First-principles data

PtS2 [Pbca], sheet, 4 layers; HSE; calculated smallest direct gap 2.552 eV
ordered Hf0.25Zr0.75Se2 [R-3m]; HSE06+D3; calculated smallest direct gap 0.943 eV; hole mass (harmonic mean over directions) 0.279 m_e
Ag2 Cd1 S4 Si1 [I-42m]; LDA; calculated smallest direct gap 0.873 eV; vs experiment: Ag2 Cd1 S4 Si1 (Pmn21): band gap = 2.56 eV (powder, diffuse reflectance)
As1 Cu1 Ge1 Se1 [R3m], (11-20) surface, 3.9 Å thick; GGA-PBEsol; calculated smallest direct gap 0.925 eV
As1 In6 P5 [C2]; LDA; calculated smallest direct gap 0.177 eV
Be1 Na1 P1 [P4/nmm], (100) surface, 11.2 Å thick; WC; calculated smallest direct gap 1.369 eV
RbBiF6 [R-3], (11-20) surface, 15.7 Å film; HISS; calculated smallest direct gap 6.252 eV
ordered InP0.75As0.25 [R3m], (11-20) surface, 4.2 Å thick; HSE; calculated smallest direct gap 2.483 eV
Mg1 Pb4 Se5 [C2/m], (110) surface, 12.0 Å thick; optPBE-vdW; calculated smallest direct gap 1.332 eV
C1 F1 La1 N2 [Cmcm], (100) surface, 5.8 Å thick; r2SCAN+SOC; calculated smallest direct gap 3.425 eV
ordered GaSe0.75S0.25 [Pmc21]; HISS+SOC; calculated smallest direct gap 2.347 eV
ordered MgS0.2Se0.8 [Immm]; sX-LDA; calculated smallest direct gap 2.125 eV
In2 O5 Sn1 [Cmcm], (001) surface, 15.7 Å thick; HSE; calculated smallest direct gap 2.958 eV
Cs1 I3 Yb1 [Pnma], (100) surface, 8.6 Å thick; HSE (remark: 4f levels left out); calculated smallest direct gap 4.613 eV
BaLaNO [R3m], (11-20) surface, 5.7 Å film; HSE; calculated smallest direct gap 1.469 eV
LaI3 (lanthanum iodide) [Cmcm], 2D sheet, 2 monolayers; r2SCAN+D3(BJ); calculated smallest direct gap 2.379 eV